Computed values

DFT (PBEsol) predicts that Nb6InGa [Pm-3] has a volume per atom of 17 Å³ per atom.

PET-OMat-S (machine-learned potential) predicts that TiCuLa₂O₆ [No. 123] (at 6 GPa) has a volume per atom of 12 Å³ per atom.

DFT (PBE) gives R-phase FeBiO₃ (at 15 GPa) a volume per atom of 11 Å³ per atom. In the lab, FeBiO3 (R3c) at ambient pressure shows a volume of 12.48 Å³/atom (diffraction).

MACE-MPA-0 (machine-learned potential) predicts that ZnMgO₂ [No. 166] (+0.8% biaxial strain in the (0001) plane) has a volume per atom of 10 Å³ per atom.

PET-OMat-S (machine-learned potential) predicts that TaNbS8 [P422] has a volume per atom of 19 Å³ per atom.

PET-OMAD-S (machine-learned potential) gives Ga₂YLaS₆ [No. 155] (at 15 GPa) a volume per atom of 17 Å³ per atom.

GFN1-xTB (tight binding) gives CuBr [P63/mmc] a volume per atom of 23 Å³ per atom. Experimentally, CuBr (F-43m) has a volume of 23.09 Å³/atom (diffraction).

PET-OMAD-S (machine-learned potential) predicts that Ga₂Al₂P₃As [No. 6] has a volume per atom of 21 Å³ per atom.

DFT (PBEsol) gives GaScN₂ [No. 123] (at 6 GPa) a volume per atom of 10 Å³ per atom.

PET-OMAD-S (machine-learned potential) gives L12 Ni3Ge [Pm-3m] (at 6 GPa) a volume per atom of 11 Å³ per atom.

PET-OMat-S (machine-learned potential) gives magnetite (Fe3O4) [Fd-3m] (remark: not the ground state) a volume per atom of 11 Å³ per atom. When it is measured, the volume is 10.53 Å³/atom (10 K, diffraction).

PBE+D3(BJ) gives PtSSe [P-3m1] (P-3m1 order with 25% unlike pairs) a volume per atom of 19 Å³ per atom.

SevenNet-l3i5 (machine-learned potential) gives SnGe₃Si₈ [No. 156] (+2% uniaxial strain along [0001]) a volume per atom of 23 Å³ per atom.

GFN1-xTB (tight binding) predicts that NiCo₂Si₆ [No. 164] has a volume per atom of 14 Å³ per atom.

PET-OMat-S (machine-learned potential) gives Cs2O [R-3m] a volume per atom of 39 Å³ per atom. Experimentally, it has a volume of 33.10 Å³/atom (diffraction).

DFT (PBE) gives Mn₃Si [No. 221] a volume per atom of 12 Å³ per atom. When Mn3Si (Fm-3m) is measured, the volume is 11.67 Å³/atom (diffraction).

DFT (PBE) gives Co₂NiS₄ [No. 12] a volume per atom of 14 Å³ per atom.

SevenNet-0 (machine-learned potential) gives In2PAs [P-4m2] a volume per atom of 28 Å³ per atom.

MACE-MPA-0 (machine-learned potential) gives Co₂CaP₂ [No. 139] a volume per atom of 14 Å³ per atom.

Tersoff (force field) gives SiGe [No. 51] a volume per atom of 21 Å³ per atom.

DFT (LDA) predicts that WC-type MoC has a volume per atom of 10 Å³ per atom.

MACE-MPA-0 (machine-learned potential) predicts that CrTiC₂ [No. 166] (+3% uniaxial strain along [11-20]) has a volume per atom of 9 Å³ per atom.

vdW-DF-cx predicts that CuScH₂F₂ [No. 160] has a volume per atom of 12 Å³ per atom.

MEAM (force field) predicts that Cu₃Pt₂ [No. 166] (+1% biaxial strain in the (11-20) plane) has a volume per atom of 14 Å³ per atom.